Li3V3S5Se (Cm, no. 8), +0.75% equibiaxial strain in (001) / DFT-PBEsol / electronic density of states near the Fermi level (within about 0.4 eV) 0.501 states/eV per atom / strain energy per atom 0.771 meV atom⁻¹ / mean biaxial stress (tension positive) 1.141 GPa
rock-salt hafnium(IV) carbide / DFT-r2SCAN (remark: without LO-TO splitting) / highest-frequency Γ mode without LO–TO splitting 419 cm⁻¹
CuGa2Al3O8 (Cm, no. 8), sheared by +1.12% between the [001] and [010] axes / DFT-PBEsol (remark: doubtful: the cell may not be fully relaxed) / strain energy per atom 0.303 meV atom⁻¹ / shear stress 0.805 GPa
LaSi2TaO8 (I-4m2, no. 119) / revPBE / atomic volume 12 Å^3/atom
InAl3O6 (Cm), +1% biaxial strain in the (001) plane, other dimensions held / DFT-PBE / mean nearest-neighbour (NN) spacing 1.841 Å / min. O–1NN distance 1.760 Å / d_max from O to its first coordination shell 2.214 Å
FePtNi2 (Fm-3m, no. 225) / DFT-PBE (remark: doubtful: a missing or small moment may come from starting with too little spin, or none) / density ρ 12.67 g/cm³ / mean nearest-neighbour (NN) spacing 2.503 Å / unit-cell parameter a 5.780 Å / mean Pt-site bond distance (CN = 8) 2.503 Å
theta-aluminium oxide, uniaxially strained by +1.6% along [010], zero transverse strain / BLYP+D3(BJ) / hole effective mass (harmonic mean over directions) 3.944 m0
Pd2HgNiO4 (C2/m, no. 12) / MACE-MPA-0 (machine-learned potential) / isotropic shear modulus μ (Hill approximation) 25.35 GPa / Young's modulus E in the Hill approximation 68.87 GPa
BC2P (P2221, no. 17) / HSE06@PBE / calculated Eg 1.6 eV
SrLaZnSbO6 (F-43m) / HSE06@PBE / calculated Eg 3.9 eV
HfPtS4 (P2/m, no. 10) / PBE+D3(BJ) / atomic volume 20 Å^3/atom
MnCoNi2 (Pmmm, no. 47), -1.6% equibiaxial strain in (001) / DFT (LDA) (remark: not the ground state; doubtful) / strain energy per atom 8.109 meV atom⁻¹ / mean biaxial stress (tension positive) -8.057 GPa
Cd3B2Sn3C2 (P-6m2, no. 187) / DFT-r2SCAN (remark: doubtful: it includes the strain energy of another functional's geometry) / ΔHf 0.9 eV atom⁻¹
HfZr4O10 (R-3m), at 9 GPa / DFT-PBE / hole effective mass (harmonic mean over directions) 0.716 m0
cobalt ditelluride, two-dimensional (2D) nanosheet, under an in-plane biaxial strain of +1% / revPBE / electronic density of states near the Fermi level (within about 0.2 eV) 0.741 states/eV per atom
CdHgZn2S4 (P3m1, no. 156), in the MgHgZn2S4 lattice / DFT-PBE (remark: without LO-TO splitting) / highest-frequency Γ mode without LO–TO splitting 334 cm⁻¹
indium mononitride, -0.75% strain applied along the [1-100] axis / DFT-PBEsol / atomic volume 15 Å^3/atom [experiment: unstrained InN (P63mc): volume = 15.39 Å³/atom (diffraction)]
CaCuP (P63/mmc), -1.5% biaxial strain in the (0001) plane / DFT-PBEsol / strain energy per atom 6.100 meV atom⁻¹ / mean biaxial stress (tension positive) -3.450 GPa
CdSnSe2Te (R3m, no. 160) / DFT (LDA) / electronic density of states near the Fermi level (within about 0.2 eV) 0.461 states/eV per atom
InHgB2C2 (P-3m1, no. 164) / DFT (LDA) / electronic density of states near the Fermi level (within about 0.2 eV) 0.335 states/eV per atom
HfZrTi2O8 (Imm2, no. 44), +1.6% equibiaxial strain in (001) / MACE-MPA-0 (machine-learned potential) / atomic volume 12 Å^3/atom
Pb3SSe2 (P-3m1, no. 164) / DFT (LDA) / isotropic shear modulus μ (Hill approximation) 35.63 GPa / Young's modulus E in the Hill approximation 89.58 GPa / c11 106.9 GPa / c12 31.00 GPa / c13 46.99 GPa / c33 89.50 GPa
CaPbF4 (P4/nmm, no. 129) / HSE06@PBE / calculated Eg 5.4 eV
MoPtTe4 (P-3m1, no. 164) / DFT-PBEsol (remark: doubtful) / electronic density of states near the Fermi level (within about 0.2 eV) 0.508 states/eV per atom
ordered PbS0.75Se0.25 (R-3m, no. 166), at p = 3 GPa / DFT-PBE / volume strain εV -5.085 %
AgAuSc2O4 (P-6m2, no. 187) / MACE-MPA-0 (machine-learned potential) (remark: without LO-TO splitting) / highest-frequency Γ mode without LO–TO splitting 629 cm⁻¹
ordered Ta0.25Nb0.75O2 (C2/m, no. 12) / MACE-MPA-0 (machine-learned potential) / atomic volume 12 Å^3/atom
ordered InAs0.75Sb0.25 (Cm, no. 8) / DFT-PBEsol / ΔHf -0.1 eV atom⁻¹
ordered Ga0.5Al0.5N (P3m1, no. 156), -2% equibiaxial strain in (0001) / DFT-PBEsol (remark: without LO-TO splitting) / highest-frequency Γ mode without LO–TO splitting 718 cm⁻¹
fluorite magnesium difluoride, -1% strain applied along the [110] axis / DFT-PBE / atomic volume 10 Å^3/atom [experiment: unstrained MgF2 (P42/mnm): volume = 10.87 Å³/atom (diffraction)]
wurtzite MgO (P63mc), +1.6% uniaxial strain along [11-20] / DFT (LDA) / atomic volume 12 Å^3/atom [experiment: unstrained MgO (Fm-3m): volume = 9.34 Å³/atom (diffraction)]
zinc-blende ZnS (F-43m), +1.5% biaxial strain in the (001) plane / HSE06@PBE / calculated Eg 3.3 eV [experiment: unstrained ZnS (β, F-43m): band gap = 3.66 eV]